In experiments on PbSnO3 (Fd-3m) at ambient pressure, the band gap is 2.8 eV (powder, UV-vis diffuse reflectance). MS2 gives cubic perovskite lead metastannate (under 5 GPa pressure) a calculated band gap of 2.43 eV.
DFT (PBEsol) predicts that InAl3P2As2 (space group Pmm2) (-1.5% biaxial strain in the (010) plane) has a lowest optical phonon at the zone centre (negative if imaginary) of 57.60 cm⁻¹.
Measurements on unstrained Ag3SbS3 (R3c) find a band gap of 1.77 eV (single crystal, thermal gap from intrinsic conductivity, conductivity vs temperature). HSE06@PBE gives pyrargyrite silver thioantimonite (-2.4% biaxial (0001) strain at constant perpendicular cell length) a calculated band gap of 0.93 eV.
Tersoff (force field) predicts that SiGe (space group R-3m) (+1.5% biaxial strain in the (0001) plane, other dimensions held) has an energy relative to the unstrained cell of 6.328 meV/atom and a mean in-plane stress, positive in tension of 3.078 GPa.
rev-vdW-DF2 gives a sheet of GeSb2Se4 (-1.6% biaxial strain in its plane) an energy relative to the unstrained cell of 4.060 meV/atom and a mean in-plane stress, positive in tension of -2.053 N/m.
GFN1-xTB (tight binding) predicts that orthorhombic gallium aluminum phosphide (GaAl2P3) (space group #36) (Cmc21 ordered phase, 33% dissimilar pairs) has an energy relative to the Cm order of 5.996 meV/atom.
PET-OMAD-S (machine-learned potential) predicts that Ti (space group P6/mmm) has a lowest optical phonon at the zone centre (negative if imaginary) of 112.4 cm⁻¹.
Experiment gives unstrained ZnSe (F-43m) a shear modulus of 28.5 GPa (polycrystal) and a Young's modulus of 67.2 GPa (polycrystal, 298 K, chemical vapour deposited). DFT (PBE) predicts that hexagonal zinc selenide (ZnSe) (space group #186) (cell parameters taken from ZnS) has a shear modulus (Hill average) of 22.85 GPa, a Young's modulus (Hill average) of 64.10 GPa, an elastic constant C11 of 140.4 GPa, an elastic constant C12 of 99.55 GPa and an elastic constant C13 of 83.91 GPa.